Simulation summary

When cubic Ba4OTe3 [Pm-3m, no. 221] is calculated with r²SCAN, the heat of formation is -1.94 eV per atom.

We ran rVV10 on orthorhombic O5Ta2 [Pmmn, no. 59] (remark: doubtful; without LO-TO splitting) and found that its top zone-centre optical mode is 970 cm-1.

We ran GW (G0W0 from HSE06) on rhombohedral Br3Si [R-3, no. 148] (at 2 GPa) and found that its computed energy gap is 6.68 eV.

We ran BEEF-vdW on YInGa [P3m1] and found that its DOS within ~0.2 eV of EF is 0.427 states/eV per atom and its Fermi-surface average of vF is 6.219 10⁵ m/s.

We ran r²SCAN on monoclinic CdGaInSe2Te2 [C2, no. 5] (at 2 GPa) and found that its static relative permittivity is 10.7.

When Mg3GaN [Pm-3m] is calculated with r²SCAN, the average volume per atom is 15.4 A^3/atom.

We ran PET-OMat-S (machine-learned potential) on rhombohedral BaSnTe2 [R-3m, no. 166] and found that its elastic stiffness constant C44 is 28.88 GPa, its Hill-averaged Poisson ratio is 0.270, its longitudinal wave velocity of the polycrystalline aggregate is 3.217 km s⁻¹, its transverse elastic wave velocity in the polycrystal is 1.805 km s⁻¹ and its Debye temperature from elastic wave velocities is 176.5 K.

We ran r²SCAN on trigonal GaN3Sc2 [P-3m1, no. 164] (+0.5% biaxial strain in the (0001) plane) and found that its average volume per atom is 10.9 A^3/atom.

When tetragonal AgAu [P4/nmm, no. 129] (on the lattice of AgIn) is calculated with HSE06, the DOS within ~0.2 eV of EF is 0.266 states/eV per atom.

We ran MN15-L on cubic Ga3Mo [Pm-3m, no. 221] and found that its magnetic moment per atom is 0.00 Bohr magnetons per atom.

We ran optB88-vdW on hexagonal BaF2 [P-62m, no. 189] and found that its heat of formation is -4.29 eV per atom. Experimentally, BaF2 (Fm-3m) has a formation enthalpy of -1207.1 kJ/mol (298 K).

We ran HSE06 on monoclinic SeTe3W2 [Cm, no. 8] and found that its computed energy gap is 1.26 eV.

We ran r²SCAN on rhombohedral B2Ga2InP5 [R3m, no. 160] and found that its heat of formation is -0.14 eV per atom.

When bcc Nb (+1.5% uniaxial strain along [001]) is calculated with PBEsol, the DOS within ~0.2 eV of EF is 1.518 states/eV per atom, the Fermi-surface average of vF is 5.624 10⁵ m/s, the direction-averaged Drude plasma frequency is 9.372 eV, the unscreened plasma energy in the basal plane is 9.427 eV, the intraband plasma frequency ωp (E ∥ c) is 9.262 eV and the ρ0λ averaged over transport directions is 3.847 10⁻¹⁶ Ω m². Experimentally, unstrained Nb (Im-3m) has a plasma energy of 7.21 eV (from infrared Drude fit, optical), a plasma energy of 7.91 eV (from infrared Drude fit, optical) and a product of resistivity and mean free path of 3.7 10⁻¹⁶ Ω m² (the empirical constant of Goodman and Kuhn).

When rhombohedral LiO6P2Ru [R3, no. 146] is calculated with r²SCAN+SOC, the magnetic moment per atom is 0.10 Bohr magnetons per atom.

We ran HISS on ZrNb5 [Cmmm] (at 7.5 GPa) and found that its average volume per atom is 18.0 A^3/atom.